{"compound": "TaSi2C3", "space_group": "P3m1, #156", "system": "(0001)-plane biaxial strain: +1%", "method": "DFT (r2SCAN)", "computed band gap [eV]": 0.00}
{"compound": "BaPbSn2O6", "space_group": "I4mm, #107", "system": "in the BaPbTi2O6 lattice", "method": "DFT (PBEsol)", "effective mass of electrons [mₑ]": 0.27}
{"compound": "TiPtS2Se2", "space_group": "P3m1", "system": "on the lattice of SnPtS2Se2", "method": "optB88-vdW", "remark": "doubtful: the gap is so narrow that the bands may be crossed or inverted", "computed band gap [eV]": 0.03}
{"compound": "magnesium antimonide", "space_group": "P-3m1, #164", "system": "in the Mg3Bi2 lattice", "method": "DFT (PBEsol)", "elastic modulus C44 [GPa]": 9.86, "ν_H": 0.339, "longitudinal acoustic velocity (polycrystalline average) [km s⁻¹]": 3.634, "transverse elastic wave velocity in the polycrystal [km s⁻¹]": 1.795, "θ_D from the mean sound velocity [K]": 198.7, "observed": "unstrained Mg3Sb2 (P-3m1): longitudinal speed of sound = 3.79 km/s, transverse speed of sound = 1.98 km/s, Debye temperature = 241 K (single crystal, calorimetric, T^3 term of low-temperature heat capacity)"}
{"compound": "GaAlO3", "space_group": "Cm, #8", "system": "+2% biaxial strain parallel to (001), zero out-of-plane strain", "method": "PBE+D3(BJ)", "effective mass of electrons [mₑ]": 0.30}
{"compound": "ordered NaSbTe0.5Se1.5", "space_group": "Pm, #6", "system": "(001)-plane biaxial strain: -3%", "method": "DFT (PBEsol)", "remark": "without LO-TO splitting", "highest Γ-point phonon frequency [cm⁻¹]": 200}
{"compound": "ordered W0.5Mo0.5Te2", "system": "two-dimensional crystal, ε_biax = -2% in plane", "method": "Stillinger-Weber (force field)", "E_strained − E_unstrained [meV/atom]": 10.12, "average in-plane stress (tensile positive) [N/m]": -2.281}
{"compound": "SiO2", "space_group": "Pna21", "method": "optB88-vdW", "remark": "doubtful", "hole effective mass (harmonic mean over directions) [mₑ]": 2.342}
{"compound": "magnesium sulfide", "space_group": "P3m1, #156", "method": "PET-OMat-S+D3(BJ) (machine-learned potential)", "atomic volume [Å^3/atom]": 22.2, "observed": "MgS (Fm-3m): volume = 17.61 Å³/atom (diffraction)"}
{"compound": "W4N3", "space_group": "I4/mmm, #139", "method": "PET-OMat-S (machine-learned potential)", "frequency of the lowest Γ-point optical mode (negative values denote imaginary frequencies) [cm⁻¹]": -231.2}
{"compound": "niobium arsenide", "space_group": "I41md, #109", "method": "SevenNet-l3i5 (machine-learned potential)", "elastic modulus C44 [GPa]": 73.73, "ν_H": 0.323, "longitudinal acoustic velocity (polycrystalline average) [km s⁻¹]": 5.917, "transverse elastic wave velocity in the polycrystal [km s⁻¹]": 3.025, "θ_D from the mean sound velocity [K]": 386.0, "observed": "Debye temperature = 450 K (Weyl semimetal phase, single crystal, calorimetric, thermal relaxation calorimetry)"}
{"compound": "CsGeI2Br", "space_group": "P4/mmm", "method": "PET-MAD-S 1.6 (machine-learned potential)", "polycrystalline shear modulus in the Voigt-Reuss-Hill approximation [GPa]": 11.84, "VRH-averaged elastic modulus E [GPa]": 29.82, "elastic modulus C11 [GPa]": 44.23, "elastic modulus C12 [GPa]": 5.28, "elastic modulus C13 [GPa]": 10.82, "elastic modulus C33 [GPa]": 44.12}
{"compound": "MoReSe4", "space_group": "Cm, #8", "system": "in the MoReS4 lattice", "method": "DFT-LDA", "near-Fermi-level density of states (DOS, window half-width ≈ 0.2 eV) [states/eV per atom]": 0.362}
{"compound": "LaGaAlSb3", "space_group": "P3m1, #156", "method": "PET-MAD-S 1.6 (machine-learned potential)", "compression modulus [GPa]": 41}
{"compound": "SiGe", "space_group": "P63mc", "system": "-1.5% biaxial strain in the (11-20) plane", "method": "SCAN", "atomic volume [Å^3/atom]": 20.8}
{"compound": "In4GaAlN6", "space_group": "P3m1, #156", "method": "DFT (PBEsol)", "computed direct gap E_g,dir [eV]": 0.173}
{"compound": "Ti2Cd", "space_group": "I4/mmm, #139", "method": "DFT (r2SCAN)", "remark": "doubtful", "average electron speed at the Fermi level [10⁵ m/s]": 2.515}
{"compound": "CeZr", "space_group": "R-3m, #166", "system": "(0001)-plane biaxial strain: +1%", "method": "DFT (PBEsol)", "near-Fermi-level density of states (DOS, window half-width ≈ 0.2 eV) [states/eV per atom]": 2.443, "average electron speed at the Fermi level [10⁵ m/s]": 2.666, "E_strained − E_unstrained [meV/atom]": 1.481, "mean in-plane normal stress in the tension-positive convention [GPa]": 1.170}
{"compound": "ZrMoN2", "space_group": "P-3m1, #164", "method": "DFT-LDA", "remark": "without LO-TO splitting", "highest Γ-point phonon frequency [cm⁻¹]": 591}
{"compound": "ordered In0.5Ga0.5Sb", "space_group": "P3m1, #156", "system": "uniaxial [11-20] strain of -3%, laterally clamped", "method": "DFT (PBEsol)", "remark": "without LO-TO splitting", "highest Γ-point phonon frequency [cm⁻¹]": 214}
{"compound": "rock-salt SnTe", "space_group": "Fm-3m", "method": "DFT (PBEsol)", "compression modulus [GPa]": 47, "observed": "bulk modulus = 42 GPa (rock-salt)"}
{"compound": "K2NbBiO6", "space_group": "Fm-3m, #225", "method": "DFT (PBE)", "computed band gap [eV]": 0.59}
{"compound": "strontium titanate", "space_group": "Pm-3m, #221", "system": "in the SrSnO3 lattice", "method": "DFT (r2SCAN)", "effective mass of electrons [mₑ]": 0.68, "observed": "SrTiO3 (Pm-3m): electron mass = 1.8 mₑ (roughly, a density-of-states mass, at light doping, below 9 K, from the electronic specific heat, on Nb-doped single crystals)"}
{"compound": "PtAuSn6Bi2", "space_group": "C2", "method": "r²SCAN+rVV10", "atomic volume [Å^3/atom]": 25.5}
{"compound": "LiCuH2", "space_group": "P4/mmm, #123", "method": "optB88-vdW", "remark": "without LO-TO splitting", "highest Γ-point phonon frequency [cm⁻¹]": 943}
{"compound": "FeMoPBi", "space_group": "Pm, #6", "system": "in the FeMoPSb lattice", "method": "DFT (r2SCAN)", "computed band gap [eV]": 0.00}
{"compound": "ZrSiC2", "space_group": "P3m1, #156", "method": "SevenNet-0 (machine-learned potential)", "frequency of the lowest Γ-point optical mode (negative values denote imaginary frequencies) [cm⁻¹]": 51.82}
{"compound": "Al4P3Sb", "space_group": "Amm2", "method": "MACE-MPA-0 (machine-learned potential)", "atomic volume [Å^3/atom]": 22.6}
{"compound": "Fe4SeTe3", "space_group": "P4mm", "method": "PBE+D3(BJ)", "near-Fermi-level density of states (DOS, window half-width ≈ 0.2 eV) [states/eV per atom]": 0.653, "spin polarization near the Fermi level [%]": 22.66, "maximum site-projected spin moment [Bohr magnetons]": 1.970}
{"compound": "platinum monogermanide", "space_group": "R-3m, #166", "system": "in the SnGe lattice", "method": "rev-vdW-DF2", "near-Fermi-level density of states (DOS, window half-width ≈ 0.2 eV) [states/eV per atom]": 1.323, "average electron speed at the Fermi level [10⁵ m/s]": 2.415}
{"compound": "TiSnS4", "space_group": "P-4m2, #115", "system": "in the HfSnS4 lattice", "method": "DFT (PBE)", "remark": "doubtful", "near-Fermi-level density of states (DOS, window half-width ≈ 0.2 eV) [states/eV per atom]": 0.095}
{"compound": "Mg2Co3Ni3C2", "space_group": "Pmmm, #47", "method": "DFT (PBEsol)", "near-Fermi-level density of states (DOS, window half-width ≈ 0.2 eV) [states/eV per atom]": 0.631, "ΔE relative to the P-4m2 configuration [meV/atom]": -7.099}